First-principles data

Task: estimate the DFT-PBEsol result for SnSi5N8 (F-43m).
Answer: average high-frequency dielectric constant 5.774, static refractive index n(0) averaged over directions 2.403 and ne − no 0.000

Q: What does DFT-PBEsol give for an InAg₄Au(11-20) slab (P3m1) (7.4 Å film)?
A: The γ_surf is 0.9 J/m².

Task: estimate the MGGAC result for the (100) surface of Cu2O (P43212) (3.7 Å film) (remark: doubtful: a label or description may not fit the structure that was computed).
Answer: ionization energy 5.4 eV
As measured, Cu2O (Pn-3m) has an ionisation energy of 5.15 eV (photoemission threshold).

Q: What does DFT-PBEsol give for RhOsSrBaO₆ (R3)?
A: The reflectance at 589 nm is 44.56 %, the real refractive index (589 nm) is 1.136, the extinction coefficient k at 589 nm is 1.906, the real refractive index (193 nm) is 1.796 and the extinction coefficient k at 193 nm is 1.068.

Task: estimate the DFT-PBEsol result for the point defect Ga(Al) in AlCu₆Ti (Pmm2) (1 in 4).
Answer: lattice parameter along the a axis 4.263 angstrom, lattice parameter b 5.093 angstrom, c-axis length 4.505 angstrom, average distance from the dopant site to its 12 nearest neighbors 2.590 angstrom and volume change per atom 0.130 %

Task: estimate the DFT-HSE06 result for the (100) surface of KAu3Sn3 (Pmmn) (9.3 Å film) (remark: doubtful: it includes the strain energy of another functional's geometry).
Answer: γ_surf 0.5 J/m²

Task: estimate the SOGGA11 result for In₅Zn₂Zr₂Hf₂ (Pm).
Answer: formation energy per atom -0.3 eV per atom

Q: What does optB88-vdW give for a C54 TiGe₂(010) slab (Fddd) (10.7 Å film)?
A: The γ_surf is 1.3 J/m².

Q: What does DFT-r2SCAN give for a Sn₃Pd₂RhY₃(10-10) slab (P-62m) (19.5 Å film)?
A: The near-Fermi-level density of states (DOS, window half-width ≈ 0.2 eV) is 0.482 states/eV per atom.

Task: estimate the rev-vdW-DF2 result for a SnPt₇Sb₂(100) slab (I4/mmm) (5.9 Å film).
Answer: work function Φ 4.8 eV

Task: estimate the DFT-PBEsol result for a Ni₃B(110) slab (I-4) (11.8 Å film).
Answer: near-Fermi-level density of states (DOS, window half-width ≈ 0.2 eV) 0.803 states/eV per atom

Task: estimate the DFT (LDA) result for a RhMg₂Si(10-10) slab (P6₃/mmc) (10.8 Å film).
Answer: work function Φ 3.9 eV

Task: estimate the r2SCAN+D3(BJ) result for the point defect V(Se)[0] in Zr₂HfS₄Se₂ (P-3m1) (63-atom cell) (remark: doubtful).
Answer: net spin magnetization integrated over the cell 1.953 Bohr magnetons

Task: estimate the DFT-r2SCAN result for the point defect Ni(Mo) in A15 PtMo₃ (1 in 24).
Answer: lattice parameter along the a axis 4.972 angstrom, average distance from the dopant site to its 14 nearest neighbors 2.854 angstrom and volume change per atom -0.757 %

Task: estimate the SevenNet-0 (machine-learned potential) result for the point defect W(Si) in Heusler FeCo₂Si (1 in 8).
Answer: substitution energy 1.9 eV

Q: What does DFT-HSE06 give for a free-standing 2D crystal of SbSe₂?
A: The theoretical ε(lowest unoccupied) − ε(highest occupied) is 0.000 eV.

Task: estimate the LAK result for InFe₇C₂ (Fm-3m).
Answer: near-Fermi-level density of states (DOS, window half-width ≈ 0.4 eV) 0.604 states/eV per atom, DOS spin polarization near EF -61.21 % and highest spin magnetic moment among all atomic sites 3.226 Bohr magnetons

Q: What does DFT-r2SCAN give for Sr₂PAt (R-3m)?
A: The lattice parameter along the a axis is 4.560 angstrom, the c-axis length is 24.05 angstrom, the mass density is 4.788 g/cc, the average nearest-neighbor distance ⟨dNN⟩ is 3.184 angstrom and the P–neighbour distance averaged over the 6 closest atoms is 3.037 angstrom.

Q: What does DFT-HSE06 give for the point defect Au(Ru) in RuMoNb₆ (I4/mmm) (1 in 4)?
A: The near-Fermi-level density of states (DOS, window half-width ≈ 0.4 eV) is 0.570 states/eV per atom.

Q: What does DFT-PBEsol give for the (110) surface of Ca3Pd2Au (P4/mmm) (4.9 Å film)?
A: The near-Fermi-level density of states (DOS, window half-width ≈ 0.2 eV) is 0.411 states/eV per atom.

Task: estimate the DFT-HSE06 result for LuAG (Al₅Lu₃O₁₂).
Answer: theoretical maximum gap around the Fermi energy 6.637 eV and theoretical ε(lowest unoccupied) − ε(highest occupied) 6.637 eV
In the lab, it shows an optical gap of 7.28 eV (8 K, host exciton peak).

Task: estimate the SevenNet-l3i5 (machine-learned potential) result for Lu2TaNbO8 (C2).
Answer: Voigt–Reuss–Hill shear modulus 64.94 GPa, Young's modulus (Voigt–Reuss–Hill average) 170.7 GPa, ω_max(Γ) of the simulation cell 789.8 cm⁻¹, mixing enthalpy with respect to C2/c LuTaO₄ and C2/c LuNbO₄ 0.578 meV/atom, Hill-averaged Poisson ratio 0.314 and polycrystalline longitudinal elastic wave velocity vl 5.272 km s⁻¹

Task: estimate the DFT-PBEsol result for Hg substituting for Au (next to 2 Au and 8 Cu) in Au5Cu4Al (P4/mmm) (1 in 20).
Answer: substitution energy 0.3 eV

Task: estimate the SCAN result for a neutral Cr vacancy (14-fold site) in V2Cr3 (I4/mmm) (25-atom cell).
Answer: near-Fermi-level density of states (DOS, window half-width ≈ 0.4 eV) 0.873 states/eV per atom

Q: What does DFT-PBEsol give for W substituting for Zr in YZrCo2 (P4/mmm) (1 in 8)?
A: The near-Fermi-level density of states (DOS, window half-width ≈ 0.4 eV) is 0.932 states/eV per atom, the DOS spin polarization near EF is -4.50 %, the net spin magnetization integrated over the cell is 4.082 Bohr magnetons and the highest spin magnetic moment among all atomic sites is 0.327 Bohr magnetons.

Task: estimate the DFT-r2SCAN result for Cd2Hg2SeTeS2 (Cm).
Answer: mixing enthalpy with respect to P3m1 Cd₂Hg₂SeTe₃ and P3m1 Cd₂Hg₂SeS₃ 7.752 meV/atom

Task: estimate the DFT-PBEsol result for Sc3S2 (R-3m) (remark: without LO-TO splitting).
Answer: highest Γ-point phonon frequency 346 cm⁻¹

Task: estimate the revPBE0 result for K2AcBiTe4 (P2/m).
Answer: theoretical band-gap energy 2.7 eV

Task: estimate the MACE-MPA-0 (machine-learned potential) result for Ni₂RuW (I4/mmm).
Answer: lowest optical phonon frequency at Γ (imaginary shown as negative) 113.4 cm⁻¹

Q: What does PET-OMat-S (machine-learned potential) give for the point defect Bi(Te) in Mn₃Cs₂Te₄ (Ibam) (1 in 16) (remark: not the ground state)?
A: The substitution energy is 1.7 eV.

Q: What does DFT-PBEsol give for the (110) surface of Tl2ReCl2Br4 (C2/m) (17.2 Å film) (remark: not the ground state)?
A: The highest spin magnetic moment among all atomic sites is 1.859 Bohr magnetons.

Task: estimate the RS-DDH result for the point defect Hf(Nb) in wolframite-type NbScO₄ (P2/c) (1 in 4).
Answer: theoretical maximum gap around the Fermi energy 4.447 eV, theoretical ε(lowest unoccupied) − ε(highest occupied) 0.660 eV, net spin magnetization integrated over the cell 1 Bohr magnetons and highest spin magnetic moment among all atomic sites 0.215 Bohr magnetons
Experimentally, undoped NbScO4 (monoclinic wolframite-type, P2/c) has a band gap of 4.8 eV (powder, UV-vis diffuse reflectance).